Calculated properties

With PBEsol+SOC, we obtain for cubic perovskite potassium manganese trichloride a magnetization M of 0.0 μ_B/atom.
Calculations on KMnVF6 (space group P312) (-3% biaxial strain in the (0001) plane) with SCAN0 yield a magnetization M of 0.8 μ_B/atom.
Calculations on Mn5Fe4Pd (space group P4/mmm, #123) with DFT (PBEsol) yield a magnetization M of 1.7 μ_B/atom.
With DFT (PBEsol), we obtain for NbWMoCo5 (space group Amm2, #38) a magnetization M of 0.1 μ_B/atom.
With r2SCAN meta-GGA, we obtain for Pu5Si3 (space group I4/mcm, #140) a magnetization M of 3.6 μ_B/atom.
Experimentally, unstrained CrTe2 (P-3m1) has a saturation moment per atom of 0.5667 μB. Calculations on CrTe2 (space group Pnnm) (-1% biaxial strain in the (001) plane) with OFR2 (remark: not the ground state) yield a magnetization M of 0.0 μ_B/atom.
Calculations on AlCuF6 (space group R-3, #148) with r2SCAN meta-GGA yield a magnetization M of 0.2 μ_B/atom.
With rVV10, we obtain for C20H12N4NiS8 (space group P-1, #2) (1 GPa) a magnetization M of 0.0 μ_B/atom.
Calculations on Cr3Ni5 (space group Cmmm, #65) with DFT-LDA (remark: doubtful) yield a magnetization M of 0.2 μ_B/atom.
Calculations on V3WFe2 (space group P4/mmm, #123) (in the Ta3WFe2 lattice) with DFT (PBEsol) (remark: doubtful) yield a magnetization M of 0.3 μ_B/atom.
With LDA+U, we obtain for PbMn2F6 (space group P-31m) a magnetization M of 1.1 μ_B/atom.
Calculations on CeRuBiO (space group P4/nmm) with MS1 yield a magnetization M of 0.3 μ_B/atom.
Calculations on potassium pentafluoromanganate(III) (space group P4/mmm, #123) with rSCAN (remark: not the ground state) yield a magnetization M of 0.5 μ_B/atom.
With HSE06 hybrid DFT, we obtain for Co3CuNi4 (space group Cm, #8) a magnetization M of 1.1 μ_B/atom.
Calculations on Ca2MnRh3 (space group R-3m) with DFT (PBEsol) yield a magnetization M of 0.0 μ_B/atom.
Calculations on ZnMoF6 (space group P4/mmm, #123) (P4/mmm ordering, 67% unlike pairs) with DFT (PBEsol) yield a magnetization M of 0.2 μ_B/atom.
Measurements on Mn3Ga (cubic D0_3, Fm-3m) find a saturation moment per atom of 0.133 μB (film, 300 K, on V-buffered MgO, possible atomic disorder). Calculations on cubic Mn3Ga (space group Fm-3m, #225) (+3% isotropic strain within the (111) plane) with DFT (PBEsol) yield a magnetization M of 0.0 μ_B/atom.
Calculations on Ce2IrGe (space group P2_1/m, #11) with DFT (PBEsol) yield a magnetization M of 0.1 μ_B/atom.
Calculations on Y2MnIr4As3 (space group P-4m2) with DFT-LDA (remark: not the ground state) yield a magnetization M of 0.2 μ_B/atom.
With DFT (PBEsol), we obtain for Fe5Pt4Ni (space group P4/mmm, #123) a magnetization M of 1.6 μ_B/atom.
With HSE06 hybrid DFT, we obtain for GdScCu4 (space group Pmna, #53) a magnetization M of 1.3 μ_B/atom.
Calculations on FeCo2PtN (space group P4/mmm, #123) (6 GPa) with DFT (PBEsol) yield a magnetization M of 1.2 μ_B/atom.
Calculations on GdCuAl4Ge2 (space group R-3m, #166) with r2SCAN meta-GGA yield a magnetization M of 0.9 μ_B/atom.
With DFT (PBEsol), we obtain for MnFe14Al (space group Cmmm) (+1% uniaxial strain along [001]) a magnetization M of 1.9 μ_B/atom.